r2SCAN+U run on barium tantalum vanadium oxide (Ba2TaVO6) (I4/mmm) finished: maximum phonon wavenumber = 791 1/cm, arithmetic mean of the phonon frequencies = 314 1/cm, Debye characteristic temperature from the first moment of the phonon spectrum = 602 K, largest frequency gap in the phonon band structure = 65 1/cm, E_ZPE = 58.4 meV per atom, cV(298 K) = 0.334 kJ/(kg K)
r2SCAN+rVV10 run on strontium magnesium telluride (SrMgTe2) (Pnma) finished: maximum phonon wavenumber = 309 1/cm, arithmetic mean of the phonon frequencies = 122 1/cm, Debye characteristic temperature from the first moment of the phonon spectrum = 234 K, largest frequency gap in the phonon band structure = 13 1/cm, E_ZPE = 22.7 meV per atom, cV(298 K) = 0.262 kJ/(kg K)
DFT-r2SCAN run on barium copper fluoride (Ba2CuF6) (Cmce) finished: maximum phonon wavenumber = 552 1/cm, highest LO phonon frequency at Γ = 552 1/cm, arithmetic mean of the phonon frequencies = 210 1/cm, Debye characteristic temperature from the first moment of the phonon spectrum = 404 K, largest frequency gap in the phonon band structure = 45 1/cm, E_ZPE = 39.1 meV per atom
DFT-r2SCAN run on nickel vanadium sulfide (NiV4S8) (C2/m) (remark: has imaginary modes; may be too low, without LO-TO splitting) finished: maximum phonon wavenumber = 436 1/cm
DFT-r2SCAN run on thortveitite (Sc2Si2O7) (C2/m) finished: maximum phonon wavenumber = 1226 1/cm, highest LO phonon frequency at Γ = 1226 1/cm, arithmetic mean of the phonon frequencies = 478 1/cm, Debye characteristic temperature from the first moment of the phonon spectrum = 916 K, largest frequency gap in the phonon band structure = 128 1/cm, E_ZPE = 88.8 meV per atom
DFT-r2SCAN run on ferroelectric RDP (RbH2PO4) finished: maximum phonon wavenumber = 2637 1/cm, highest LO phonon frequency at Γ = 2633 1/cm, arithmetic mean of the phonon frequencies = 721 1/cm, Debye characteristic temperature from the first moment of the phonon spectrum = 1384 K, largest frequency gap in the phonon band structure = 1107 1/cm, E_ZPE = 134.1 meV per atom
DFT-r2SCAN run on calcium platinum arsenide (CaPtAs) (I4_1md) finished: maximum phonon wavenumber = 253 1/cm, arithmetic mean of the phonon frequencies = 136 1/cm, Debye characteristic temperature from the first moment of the phonon spectrum = 261 K, largest frequency gap in the phonon band structure = 44 1/cm, E_ZPE = 25.3 meV per atom, cV(298 K) = 0.231 kJ/(kg K); vs measured: Debye temperature 260 K (tetragonal noncentrosymmetric CaPtAs type, single crystal, calorimetric, low-temperature specific heat)
r2SCAN+rVV10 run on cesium mercury chloride (CsHg5Cl11) (C2/m) finished: maximum phonon wavenumber = 356 1/cm, highest LO phonon frequency at Γ = 356 1/cm, arithmetic mean of the phonon frequencies = 127 1/cm, Debye characteristic temperature from the first moment of the phonon spectrum = 245 K, largest frequency gap in the phonon band structure = 102 1/cm, E_ZPE = 23.7 meV per atom
DFT-r2SCAN run on Hg4OF6 (P6_3mc) finished: maximum phonon wavenumber = 520 1/cm, highest LO phonon frequency at Γ = 520 1/cm, arithmetic mean of the phonon frequencies = 188 1/cm, Debye characteristic temperature from the first moment of the phonon spectrum = 361 K, largest frequency gap in the phonon band structure = 42 1/cm, E_ZPE = 35.0 meV per atom
r2SCAN+rVV10 run on Sn4TeSeS2 (P2/m) (remark: has imaginary modes; may be too low, without LO-TO splitting) finished: maximum phonon wavenumber = 217 1/cm
r2SCAN+rVV10 run on Ba5Sb3F (I4/mcm) finished: maximum phonon wavenumber = 260 1/cm, highest LO phonon frequency at Γ = 258 1/cm, arithmetic mean of the phonon frequencies = 94 1/cm, Debye characteristic temperature from the first moment of the phonon spectrum = 180 K, largest frequency gap in the phonon band structure = 63 1/cm, E_ZPE = 17.5 meV per atom
r2SCAN+U run on NaMnVO4 (Pnma) finished: maximum phonon wavenumber = 920 1/cm, highest LO phonon frequency at Γ = 920 1/cm, arithmetic mean of the phonon frequencies = 348 1/cm, Debye characteristic temperature from the first moment of the phonon spectrum = 668 K, largest frequency gap in the phonon band structure = 273 1/cm, E_ZPE = 64.8 meV per atom
DFT-r2SCAN run on barium bismuth oxide (Ba3Bi2O7) (I4/mmm) (remark: has imaginary modes; may be too low, without LO-TO splitting) finished: maximum phonon wavenumber = 536 1/cm
DFT-r2SCAN run on platinum nitride (PtN2) (Pa-3) finished: maximum phonon wavenumber = 970 1/cm, arithmetic mean of the phonon frequencies = 541 1/cm, Debye characteristic temperature from the first moment of the phonon spectrum = 1037 K, largest frequency gap in the phonon band structure = 206 1/cm, E_ZPE = 100.5 meV per atom, cV(298 K) = 0.197 kJ/(kg K)
r2SCAN+rVV10 run on yttrium iodide (YI3) (R-3) finished: maximum phonon wavenumber = 209 1/cm, highest LO phonon frequency at Γ = 209 1/cm, arithmetic mean of the phonon frequencies = 91 1/cm, Debye characteristic temperature from the first moment of the phonon spectrum = 175 K, largest frequency gap in the phonon band structure = 17 1/cm, E_ZPE = 17.0 meV per atom
r2SCAN+U run on strontium calcium cobalt fluoride (SrCaCoF7) (Pnma) finished: maximum phonon wavenumber = 617 1/cm, highest LO phonon frequency at Γ = 617 1/cm, arithmetic mean of the phonon frequencies = 256 1/cm, Debye characteristic temperature from the first moment of the phonon spectrum = 491 K, largest frequency gap in the phonon band structure = 6 1/cm, E_ZPE = 47.6 meV per atom
r2SCAN+rVV10 run on ordered GeTe0.8Se0.2 (I4/mmm) (remark: has imaginary modes; may be too low, without LO-TO splitting) finished: maximum phonon wavenumber = 177 1/cm
DFT-r2SCAN run on KNaEuNbO5 (P4/nmm) finished: maximum phonon wavenumber = 844 1/cm, highest LO phonon frequency at Γ = 838 1/cm, arithmetic mean of the phonon frequencies = 307 1/cm, Debye characteristic temperature from the first moment of the phonon spectrum = 589 K, largest frequency gap in the phonon band structure = 40 1/cm, E_ZPE = 57.1 meV per atom
r2SCAN+U run on strontium cobalt indium oxide (Sr3CoInO6) (R-3c) finished: maximum phonon wavenumber = 596 1/cm, highest LO phonon frequency at Γ = 596 1/cm, arithmetic mean of the phonon frequencies = 306 1/cm, Debye characteristic temperature from the first moment of the phonon spectrum = 588 K, largest frequency gap in the phonon band structure = 10 1/cm, E_ZPE = 57.0 meV per atom
DFT-r2SCAN run on intermetallic CaCu2Sn2 (C2/m) finished: maximum phonon wavenumber = 228 1/cm, arithmetic mean of the phonon frequencies = 131 1/cm, Debye characteristic temperature from the first moment of the phonon spectrum = 252 K, largest frequency gap in the phonon band structure = 0 1/cm, E_ZPE = 24.4 meV per atom, cV(298 K) = 0.297 kJ/(kg K)
r2SCAN+U run on V(CO3)2 (P21/c) finished: maximum phonon wavenumber = 1633 1/cm, highest LO phonon frequency at Γ = 1628 1/cm, arithmetic mean of the phonon frequencies = 607 1/cm, Debye characteristic temperature from the first moment of the phonon spectrum = 1164 K, largest frequency gap in the phonon band structure = 278 1/cm, E_ZPE = 112.8 meV per atom
DFT-r2SCAN run on Ba4OF6 (P6_3mc) finished: maximum phonon wavenumber = 463 1/cm, highest LO phonon frequency at Γ = 463 1/cm, arithmetic mean of the phonon frequencies = 172 1/cm, Debye characteristic temperature from the first moment of the phonon spectrum = 331 K, largest frequency gap in the phonon band structure = 41 1/cm, E_ZPE = 32.0 meV per atom
DFT-r2SCAN run on CaZnOS (Pnma) finished: maximum phonon wavenumber = 613 1/cm, highest LO phonon frequency at Γ = 613 1/cm, arithmetic mean of the phonon frequencies = 254 1/cm, Debye characteristic temperature from the first moment of the phonon spectrum = 487 K, largest frequency gap in the phonon band structure = 70 1/cm, E_ZPE = 47.2 meV per atom
DFT-r2SCAN run on K2Cu(CO3)2 (Fdd2) finished: maximum phonon wavenumber = 1598 1/cm, highest LO phonon frequency at Γ = 1598 1/cm, arithmetic mean of the phonon frequencies = 493 1/cm, Debye characteristic temperature from the first moment of the phonon spectrum = 947 K, largest frequency gap in the phonon band structure = 227 1/cm, E_ZPE = 91.8 meV per atom